crystal	symmetry	system	method	remark	ΔH_f [eV atom⁻¹]	observed
Zr3Mo2N5	R-3m	-	DFT-PBEsol	-	-1.3	-
Y2CdSe4	P3m1	P3m1 configuration, 25% heteroatomic pairs	MACE-MPA-0+D3(BJ) (machine-learned potential)	-	-1.1	-
Cs3MnBr5	I4/mcm	-	SevenNet-0 (machine-learned potential)	-	-1.6	-
In4GeO8	C2/m	-	DFT-PBEsol	-	-1.6	-
ZrNiSi4	P2/c	-	DFT-r2SCAN	doubtful: it includes the strain energy of another functional's geometry	-0.3	-
CdTiO3	Imma	-	SevenNet-l3i5 (machine-learned potential)	-	-2.2	CdTiO3 (phase not stated): formation enthalpy = -1231 kJ/mol (298 K)
GeBi4Te7	P-3m1	-	rVV10	-	-0.2	formation enthalpy = -191 kJ/mol (quantitative DTA)
K2CrMnF10	Pmc2_1	-	PBE+U	-	-2.8	-
CaPb2	P6_3/mmc	-	DFT-PBE	-	-0.3	-
Hg4S2SeTe	P1	P1 configuration, 50% heteroatomic pairs	PET-OMat-S (machine-learned potential)	-	-0.1	-
Cd3MgSe3Te	P3m1	-	PBEsol+D3(BJ)	-	-0.5	-
CdHg4Te5	I-4m2	-	PW91	-	-0.3	-